Computed values

1. BaMg2AuAg (I4mm), (100) surface, 4.5 Å film: LDA (remark: doubtful: it includes the strain energy of another functional's geometry) surface energy per unit area 0.95 J/m²
2. Pt2BiSb (P-6m2), neutral O at an interstitial site, 32-atom cell, chemical potentials of the pure elements: MACE-MPA-0 (machine-learned potential) defect formation enthalpy ΔHf -0.25 eV
3. Ca3YHf2As6 (C2/m), (010) slab, 11.9 Å thick layer: HSE06 density of states within about 0.2 eV of the Fermi energy 0.275 states/eV per atom
4. C-type lutetium pyrosilicate, H replacing O (site 3 of 3), 1/28 substitution: r2SCAN+rVV10 total magnetic moment per cell 1 μB, maximum local spin moment 0.096 μB
5. AuAg2In (P4/mmm), Pb replacing In, 1/8 substitution: OFR2 (remark: doubtful: it includes the strain energy of another functional's geometry) substitutional energy 0.68 eV
6. Ba3Pd2Zn4 (C2/m), Mg substituting for Zn (next to 1 Pd and 2 Zn), 1 in 12: SevenNet-0 (machine-learned potential) substitutional energy 0.29 eV
7. SbTeCl (P3m1), atomically thin sheet, 3-layer: HISS+SOC (remark: doubtful) workfunction 7.44 eV
8. Mo4S2Te3Se3 (Pm): HSE06 (remark: doubtful: it includes the strain energy of another functional's geometry) formation energy -0.61 eV/atom
9. SrPtIn (P2_13), (001) slab, 7.0 Å thick layer: LDA (remark: doubtful: it includes the strain energy of another functional's geometry) surface energy per unit area 0.90 J/m²
10. NaAcPb2S4 (I-4m2): PBEsol formation energy -1.18 eV/atom
11. Hf3TaS2TeSe5 (Pm): HSE06+D3(BJ) calculated bandgap energy 0.00 eV
12. LaPd5Ag2 (I4/mmm), (100) slab, 8.3 Å thick layer: PBEsol (remark: doubtful) density of states within about 0.2 eV of the Fermi energy 0.365 states/eV per atom
13. SnPtS2Se2 (Cm), atomically thin sheet, thickness 1 layer: optB86b-vdW (remark: doubtful) EA 4.67 eV
14. α-TeVO4 (P21/c), In substituting for V, 1 in 8: HSE06 calculated largest energy gap near the Fermi level 2.653 eV, calculated gap between the highest occupied and lowest unoccupied levels 2.653 eV, total magnetic moment per cell 6 μB, maximum local spin moment 0.809 μB
15. bismuth bromide (R-3): HSE06+D3(BJ) Voigt–Reuss–Hill shear modulus 6.84 GPa, VRH-averaged elastic modulus E 17.60 GPa, elastic tensor component C11 26.18 GPa, elastic tensor component C12 11.57 GPa, elastic tensor component C13 6.99 GPa, elastic tensor component C33 21.31 GPa
16. Ba6PtS5 (C2/m), (010) slab, 20.1 Å thick layer: HSE12s+SOC calculated bandgap energy 2.56 eV
17. MnGeTe3 (R-3), atomically thin sheet, thickness 1 layer: HSE12 (remark: doubtful: this k-mesh is coarse for a metal) workfunction 5.47 eV
18. GeS2 (Fdd2), Te substituting for Ge (site 2 of 2), 1 in 12: PBEsol substitutional energy 2.01 eV
19. WMn2Si (P4/mmm), Ga replacing Si, 1/8 substitution: LDA (remark: doubtful: it includes the strain energy of another functional's geometry) substitutional energy 0.92 eV
20. LaH2I (R-3m): SevenNet-0+D3(BJ) (machine-learned potential) bulk elastic modulus 24 GPa
21. BaAg2GeS4 (I222), (001) slab, 15.9 Å thick layer: HSE12 calculated minimum direct band gap 2.441 eV
22. Th3Pt4 (R-3), Ir replacing Pt (site 3 of 3), x_Ir = 6.25%: r2SCAN density of states within about 0.4 eV of the Fermi energy 0.613 states/eV per atom
23. Fe3Pt (P6_3/mmc): MEAM (force field) volume per atom 12.6 Å3/atom [observed: Fe3Pt (Pm-3m): volume = 14.49 Å³/atom (diffraction)]
24. Ta6V2Pd (Immm): HSE06 density of states within about 0.4 eV of the Fermi energy 0.713 states/eV per atom, alloy formation enthalpy from the I4/mmm parent compounds Ta8Pd and V8Pd 8.577 meV per atom